Computed values

With r2SCAN0, we obtain for rhombohedral SbAs (R3m) a formation energy of 0.02 eV/atom.
Calculations on zinc-blende GaP (F-43m) with B3LYP yield a TO phonon at Γ of 349 cm⁻¹. Experimentally, it has a zone-centre TO phonon of 367 cm⁻¹ (zincblende, Raman).
With HSEsol, we obtain for cooperite (PtS) a theoretical least direct gap of 1.86 eV. When it is measured, the optical gap is 0.8 eV (298 K).
Calculations on NaCl-type LiH with PBE yield a formation energy of -0.42 eV/atom. When it is measured, the formation enthalpy is -21.7 kcal/mol, or -0.471 eV/atom (298 K, second-law value, Knudsen effusion mass spectrometry).
With RPA, we obtain for tetragonal LiOH (P4/nmm) (geometry: r2SCAN-rVV10) a formation energy of -1.67 eV/atom. In experiments on it, the formation enthalpy is -484.93 kJ/mol, or -1.6753 eV/atom (298.15 K).
Calculations on calcite-type FeBO$_{3}$ with r2SCAN+D4 (remark: without LO-TO splitting) yield a highest zone-center phonon of 1220 cm-1.
With BLYP, we obtain for hexagonal BaSn$_{5}$ (P6/mmm) a volume of 33.8 Å³/atom.
Calculations on SnP2S6 (R3) with r2SCAN+rVV10 yield a formation energy of -0.37 eV/atom.
With BLYP, we obtain for rhombohedral CuSiO$_{3}$·H$_{2}$O (R$\bar{3}$) a lattice constant a of 14.909 Å and a lattice constant c of 7.924 Å. In the lab, CuSiO3·H2O (R-3) shows a = 14.61, c = 7.8 Å (dioptase (phenacite type), 298 K, X-ray diffraction).
Calculations on cubic perovskite KZnF$_{3}$ with r2SCAN yield a lattice constant a of 4.046 Å. As measured, it has a = 4.055 Å.
Calculations on monoclinic Na$_{2}$B$_{8}$O$_{13}$ (P2$_{1}$/c) with vdW-DF-cx yield a volume of 10.6 Å³/atom. Measurements on it find a volume of 10.47 Å³/atom (diffraction).
With DD-r2SCANH, we obtain for tetragonal TlSe (I4/mcm) (geometry: r2SCAN-rVV10) (remark: without spin–orbit coupling, which may invert its bands) a theoretical band gap of 0.55 eV. When it is measured, the band gap is 0.74 eV (298 K).
With HSE06, we obtain for monoclinic V$_{6}$O$_{13}$ (C2/m) a magnetic moment of 0.21 μB/atom.
With PBE+D3, we obtain for orthorhombic YCu$_{2}$ (Imma) a bulk modulus of 93 GPa.
Calculations on tetragonal ZrGeO$_{4}$ (I4$_{1}$/a) with LDA yield an isotropic shear modulus of 98.3 GPa, an isotropic Young's modulus of 260 GPa, an isotropic Poisson's ratio of 0.320, an elastic constant C11 of 431 GPa, an elastic constant C12 of 187 GPa and an elastic constant C13 of 148 GPa.
With vdW-DF3-opt2, we obtain for L21 Ru$_{2}$MnGe a spin moment of Mn of 2.97 μB. Experimentally, it has an ordered moment of 3.8 μB (for Mn, neutron diffraction).
With r2SCAN, we obtain for beta-FeSO$_{4}$ a spin moment of Fe of 3.39 μB. In the lab, FeSO4 (CrVO4 type, Cmcm) shows an ordered moment of 4.1 μB (for Fe).
Calculations on B2 ScPt (Pm$\bar{3}$m) with BEEF-vdW yield a formation energy of -1.21 eV/atom. When it is measured, the formation enthalpy is -209.6 kJ/mol.
Calculations on Cd2SnO4 (Pbam) (on the r2SCAN structure) with HISS yield a theoretical band gap of 3.00 eV.
With an optimally tuned hybrid with spin-orbit coupling, we obtain for triclinic BaPd(IO$_{3}$)$_{4}$ (P1) (r2SCAN-optimized structure) a theoretical least direct gap of 4.73 eV. Experiment gives BaPd(IO3)4 (P1) a band gap of 1.97 eV (UV-vis diffuse reflectance).
Calculations on tetragonal LaCoGe$_{3}$ (I4mm) with r2SCAN+rVV10 yield a magnetic moment of 0.00 μB/atom.
Calculations on δ-TaN (Fm$\bar{3}$m) with r2SCAN0 yield a volume of 10.4 Å³/atom. As measured, TaN (P6/mmm) has a volume of 11.31 Å³/atom (diffraction).
Calculations on tetragonal ADA (NH$_{6}$AsO$_{4}$) with vdW-DF-cx yield a formation energy of -0.91 eV/atom. As measured, it has a formation enthalpy of -1052 kJ/mol (298 K).
Calculations on beta-AgI with MS2 yield a bulk modulus of 29 GPa. As measured, AgI (P63mc) has a bulk modulus of 24 GPa (B4, 295 K).
Calculations on cubic BaSnO$_{3}$ (Pm$\bar{3}$m) with PBE0 (remark: of the electrons alone, at long wavelengths) yield a refractive index of 2.02 and a birefringence of 0.000. Measurements on it find a refractive index of 1.92 (single crystal, at 1800 nm, melt-grown).
With r2SCAN0, we obtain for low-BaSi$_{2}$O$_{5}$ a static dielectric constant of 7.4. In experiments on BaSi2O5 (Pnma), the static permittivity is 6.7 (polycrystal, 92% dense, Hakki-Coleman resonator).
Calculations on orthorhombic LaGaO3 (Pnma) with vdW-DF-cx yield a lattice constant a of 5.505 Å, a lattice constant b of 7.786 Å and a lattice constant c of 5.518 Å. As measured, LaGaO3 (Pnma) has a = 5.49, b = 7.771, c = 5.523 Å (diffraction, on the paper's own axes).
With r2SCAN, we obtain for α-FeP$_{4}$ (P2$_{1}$/c) a formation energy of -0.34 eV/atom.
Calculations on Mn5Si3O12 (Ia-3d) with r2SCAN+U yield a magnetic moment of 1.15 μB/atom.
With r2SCAN, we obtain for marcasite-type FeSe2 (Pnnm) a formation energy of -0.30 eV/atom. In the lab, it shows a formation enthalpy of -108.7 kJ/mol (powder, 298.15 K, assessed thermochemical data).
Calculations on BeSO4 (I-4) with vdW-DF3-opt2 yield a lattice constant a of 4.454 Å and a lattice constant c of 6.941 Å. Measurements on it find a = 4.49, c = 6.9 Å (diffraction).
With SCAN, we obtain for InSb a formation energy of -0.18 eV/atom. Experiment gives InSb (F-43m) a formation enthalpy of -30.5 kJ/mol.